Calculated properties

1. Co2MnScC (P2/m), Rh_Co center, 1 out of 12: DFT-r2SCAN (remark: doubtful: the cells may be in different spin or electronic states, so their differences needn't come from the stated change) net spin magnetisation per cell 25.52 Bohr magnetons, maximum spin magnetic moment on a single atom 2.657 Bohr magnetons
2. barium hexafluorosilicate (Fm-3m): DFT-r2SCAN volume per atom 19.6 Å^3/atom; vs experiment: BaSiF6 (R-3m): volume = 13.08 Å³/atom (diffraction)
3. HfAs (R3m), Hf_i× center, hafnium-rich, 28 atoms/cell: PET-OMAD-S (machine-learned potential) ΔEf 3.62 eV
4. (010)-oriented Ag2GeSbS4 surface (Pmn2_1), slab thickness = 12.0 Å: DFT-r2SCAN surface energy per unit area 0.18 J m-2
5. (10-10)-oriented Zn3Au4Y surface (R-3m), slab thickness = 6.4 Å: DFT (LDA) density of states N(E) averaged over approximately EF ± 0.2 eV 0.407 states/eV per atom
6. Ge2O3 (R-3), sheet, 1 layer: mBEEF harmonic average of the effective mass of holes over crystal directions 1.247 m_0
7. gamma′-Ni3Al (Pm-3m), (311) surface, 5.3 Å film: DFT (LDA) density of states N(E) averaged over approximately EF ± 0.2 eV 1.178 states/eV per atom, spin polarization near the Fermi level -35.67 %, maximum spin magnetic moment on a single atom 0.389 Bohr magnetons
8. Ba4MnNi3As4N2 (P1): MACE-MPA-0 (machine-learned potential) elastic Debye temperature θD 229.5 K
9. In6ZnY (P4/mmm): r2SCAN+SOC density of states N(E) averaged over approximately EF ± 0.4 eV 0.458 states/eV per atom
10. (110)-oriented SnY5S4 surface (I4/m), slab thickness = 12.5 Å: DFT-r2SCAN nearest-neighbor distance averaged over all atoms 2.695 Å, film thickness (nucleus to nucleus) 11.71 Å, shortest interatomic distance 2.578 Å
11. (010)-oriented NbHf4C2N3 surface (Cm), slab thickness = 6.8 Å: DFT-r2SCAN (remark: doubtful) density of states N(E) averaged over approximately EF ± 0.2 eV 0.276 states/eV per atom
12. TiRbKBrCl5 (Imm2): DFT-PBEsol (remark: doubtful: the cell and its end members may not have kept one structure) enthalpy of mixing ΔH_mix from the I4mm end members Rb2TiBrCl5 and K2TiBrCl5 0.517 meV per atom
13. Sr2Au4Ge3Sb (C222), Ca substituting for Sr, 1 in 6: DFT-PBEsol density of states N(E) averaged over approximately EF ± 0.4 eV 0.369 states/eV per atom
14. Pb3SnSe4 (C2/m), (010) surface, 10.7 Å film: r2SCAN+rVV10 surface energy per unit area 0.59 J m-2
15. (100)-oriented In2AgNaTe4 surface (I-42m), slab thickness = 9.6 Å: PBEsol+D3(BJ) (remark: doubtful: it includes the strain energy of another functional's geometry) surface energy per unit area 0.78 J m-2
16. Hf2Cu2Ga (P4/mbm), Li substituting for Ga, 1 in 6: DFT-HSE06 density of states N(E) averaged over approximately EF ± 0.4 eV 0.481 states/eV per atom